First-principles data

At the QSGW level, 2H-SnS2 (P-3m1) (on the r2SCAN+rVV10 structure) shows a theoretical lowest direct bandgap of 3.36 eV. Experiment gives it a smallest direct gap of 2.88 eV (CdI2 type, single crystal, forbidden direct transitions, optical absorption).
At the vdW-DF-cx level, orthorhombic SrBi2Nb2O9 (Cmc2_1, no. 36) shows a theoretical lowest direct bandgap of 2.38 eV. Measurements on it find a band gap of 3.43 eV (orthorhombic).
At the LC-ωPBE level, half-Heusler ZrNiSn (F-43m) (on the r2SCAN structure) shows a theoretical lowest direct bandgap of 5.35 eV. Measurements on ZrNiSn (F-43m) find a smallest direct gap of 1.0 eV (half-Heusler, single crystal, optical reflectivity with Kramers-Kronig analysis).
At the HSE06+D3 level, beta-Nb3Br8 shows a theoretical lowest direct bandgap of 1.21 eV. In experiments on it, the optical gap is 0.37 eV (layer-dimerized low-temperature phase, single crystal, FTIR transmission spectroscopy).
At the rVV10 level, AlBr3 (P21/c) shows a theoretical lowest direct bandgap of 3.45 eV.
At the r2SCAN0 level, fangite (Tl3AsS4) (structure from r2SCAN with the rVV10 vdW correction) shows a theoretical lowest direct bandgap of 3.08 eV. In experiments on Tl3AsS4 (Pnma), the band gap is 1.8 eV.
According to B3LYP, monoclinic Nb3Se5Cl7 (P2_1/m, no. 11) (structure from r2SCAN with the rVV10 vdW correction) (remark: it relaxed far from the starting structure) has a theoretical lowest direct bandgap of 2.44 eV. When it is measured, the band gap is 1.49 eV (monoclinic, 300 K).
At the r2SCAN+D3 level, orthorhombic Na2ZnSn2S6 (Fdd2, no. 43) shows a theoretical lowest direct bandgap of 2.23 eV. Experiment gives it a band gap of 2.71 eV (orthorhombic).
At the MS2 level, rhombohedral AlH3 (R-3c, no. 167) shows a theoretical lowest direct bandgap of 3.24 eV. When AlH3 (R-3c) is measured, the optical gap is 3.72 eV (powder, UV-vis diffuse reflectance absorption edge).
According to r2SCAN0, Eu2ZnGe2OS6 (P-421m) has a theoretical lowest direct bandgap of 3.13 eV. As measured, Eu2ZnGe2OS6 (P-421m) has a band gap of 2.35 eV (powder, diffuse reflectance).
At the PBEsol level, orthorhombic CaMn2O4 (Pbcm, no. 57) shows a theoretical lowest direct bandgap of 1.45 eV.
According to vdW-DF2, cubic SrB6 (Pm-3m, no. 221) has a theoretical lowest direct bandgap of 0.11 eV. Measurements on it find a band gap of 1.15 eV (cubic hexaboride, single crystal, ARPES).
According to HSE06, Fe2Mo3O8 (P63mc) (on the r2SCAN+U structure) has a theoretical lowest direct bandgap of 1.98 eV. Measurements on it find a band gap of 1.0 eV (polar hexagonal A2Mo3O8 (kamiokite type), single crystal, optical transmittance).
At the QSGW level, corundum-type Mg4Ta2O9 (geometry optimized with r2SCAN) shows a theoretical lowest direct bandgap of 8.22 eV.
At the PBE+D3 level, monoclinic CaV2O6 (C2/m, no. 12) shows a theoretical lowest direct bandgap of 2.78 eV.
According to G₀W₀@r2SCAN, orthorhombic Ba2YInSe5 (Cmc2_1, no. 36) (structure from r2SCAN with the rVV10 vdW correction) has a theoretical lowest direct bandgap of 2.56 eV. In the lab, Ba2YInSe5 (Cmc21) shows a band gap of 2.31 eV (powder, diffuse reflectance).